Simulation summary

We ran PET-OMat-S (machine-learned potential) on InGa3P3Sb (space group No. 25) and found that its bulk modulus B is 59 GPa.
We ran HSE06 on MgBi2SnO6 (space group No. 8) and found that its theoretical Eg is 4.11 eV.
We ran r2SCAN on BaPbSn2O6 (space group No. 123) (-0.5% uniaxial strain along [001]) (remark: doubtful) and found that its reciprocal of the direction-averaged inverse hole effective mass is 1.536 m₀.
We ran SevenNet-0 (machine-learned potential) on α-titanium (-2.4% biaxial strain in the (0001) plane, other dimensions held) and found that its lowest Γ-point phonon frequency excluding acoustic modes (imaginary reported as negative) is 51.70 cm^-1.
When CuAuSn (space group No. 139) (-4.5% biaxial strain in the (110) plane) is calculated with PBE, the lattice constant a is 4.253 Å, the cell parameter along the c axis is 12.37 Å, the D_calc is 11.34 g cm⁻³, the mean nearest-neighbour (NN) spacing is 2.679 Å, the minimum distance from Cu to its nearest neighbors is 2.656 Å and the maximum first-shell Cu–neighbour separation r_max is 3.188 Å.
We ran PBE on zirconium germanate (space group No. 125) and found that its heat of formation is -2.51 eV atom⁻¹.
We ran LDA on elemental silver (space group No. 12) and found that its mean atomic volume is 16.3 A^3/atom. When Ag (Fm-3m) is measured, the volume is 17.05 Å³/atom (293 K, diffraction).
We ran PBEsol on a sheet of SnSb2Te4 and found that its lattice constant a is 4.293 Å, its mean nearest-neighbour (NN) spacing is 3.039 Å and its distance between the outermost atomic planes is 11.01 Å.
When NiAgCu2 (space group No. 160) (-2% uniaxial strain along [0001]) is calculated with MACE-MPA-0 (machine-learned potential), the mean atomic volume is 13.2 A^3/atom.
When a 2D form of ordered Sb2Se1.5Te1.5 is calculated with HSE06 (remark: doubtful), the EA is 4.28 eV.
When ordered NiSi0.75Ge0.25 (space group No. 6) (-2.25% biaxial strain in the (010) plane) is calculated with r2SCAN, the mean atomic volume is 12.0 A^3/atom.
We ran BLYP on ScZr2C3 (space group No. 139) (+1.5% biaxial strain in the (110) plane) and found that its density of states N(E) averaged over approximately EF ± 0.2 eV is 0.370 states/eV per atom, its strain energy per atom is 7.091 meV per atom and its average of the two in-plane principal stresses (tension taken as positive) is 5.440 GPa.
When CdZn2Se3 (space group Cc) is calculated with PBE, the energy relative to the ordered Imm2 structure is -0.258 meV per atom.
When In2Ga (space group No. 189) is calculated with rev-vdW-DF2, the heat of formation is 0.03 eV atom⁻¹.
When moissanite-6H (silicon carbide) (started as P63mc (form 2)) is calculated with revPBE (remark: doubtful: it includes the strain energy of another functional's geometry), the heat of formation is -0.27 eV atom⁻¹. Measurements on SiC (P63mc) find a formation enthalpy of -65.2 kJ/mol (6H, 298 K).
We ran r2SCAN on full-Heusler TiRu2Al and found that its heat of formation is -0.84 eV atom⁻¹.
When La2ReO5 (space group No. 87) (-1.5% uniaxial strain along [110], other dimensions held) is calculated with vdW-DF-cx, the theoretical minimum direct band gap is 0.997 eV.
We ran PBE+D3(BJ) on rubidium hydroxide (space group No. 11) (remark: without LO-TO splitting) and found that its highest phonon wavenumber at q = 0 (without LO–TO splitting) is 3708 cm^-1.
We ran GW (G0W0 from PBE) on wurtzite Si0.5Ge0.5 (+1.6% biaxial strain in the (10-10) plane) (remark: doubtful: the step to a band edge, which was taken from another method's bands, may not hold here) and found that its theoretical Eg is 0.67 eV. When Si0.5Ge0.5 (alloy, amorphous) is measured, the optical gap is 1.43 eV (film, hydrogenated a-Si,Ge:H, about 50 at.% Ge, magnetron sputtered, Tauc plot).
When CrPdOSe (space group No. 6) is calculated with PBE (remark: doubtful: it includes the strain energy of another functional's geometry), the heat of formation is -0.61 eV atom⁻¹.
We ran PBEsol on LaAl2GaO6 (space group No. 146) and found that its C13 is 101.5 GPa, its C33 is 330.4 GPa, its C44 is 73.21 GPa, its VRH Poisson's ratio is 0.293, its polycrystalline P-wave velocity is 7.340 km/s and its transverse sound velocity vt of the polycrystalline aggregate is 3.969 km/s.
When Zn2AsF (space group No. 160) (at 5 GPa) is calculated with r2SCAN, the mean atomic volume is 15.3 A^3/atom.
When Co3Ni2Si10 (space group Immm) (-2% biaxial strain in the (100) plane) is calculated with GFN1-xTB (tight binding), the strain energy per atom is 6.857 meV per atom and the average of the two in-plane principal stresses (tension taken as positive) is -4.062 GPa.
When GaAlN2 (space group P3m1) (+1% biaxial strain in the (0001) plane) is calculated with PBE, the CBM effective mass is 0.22 m₀.
When WMo2N3 (space group Cm) is calculated with PET-OMAD-S (machine-learned potential), the heat of formation is -0.55 eV atom⁻¹.
When Ge3SSeTe (space group No. 156) is calculated with r2SCAN, the mean atomic volume is 24.1 A^3/atom.
We ran PBE on MgCd2STe2 (space group Imm2) (+1% biaxial strain in the (100) plane) and found that its lattice constant a is 4.451 Å, its lattice constant b is 4.558 Å, its cell parameter along the c axis is 18.91 Å, its D_calc is 4.644 g cm⁻³, its mean nearest-neighbour (NN) spacing is 2.700 Å and its minimum distance from Mg to its nearest neighbors is 2.529 Å.
When BST50 (space group No. 99) is calculated with PBE, the heat of formation is -3.13 eV atom⁻¹.
When γ-germanium(IV) nitride (space group No. 227) is calculated with WC, the theoretical minimum direct band gap is 1.823 eV.
When PdIrCo4Pt2 (space group No. 10) is calculated with PBEsol, the lattice constant a is 4.603 Å, the lattice constant b is 2.648 Å, the cell parameter along the c axis is 8.575 Å, the D_calc is 14.93 g cm⁻³, the mean nearest-neighbour (NN) spacing is 2.598 Å and the angle β between the conventional lattice vectors a and c is 100.3 degrees.
We ran LDA+U on LaCo3B4O12 (space group No. 155) and found that its CBM effective mass is 2.34 m₀.
When AgCuO (space group No. 63) is calculated with PBE, the heat of formation is -0.26 eV atom⁻¹.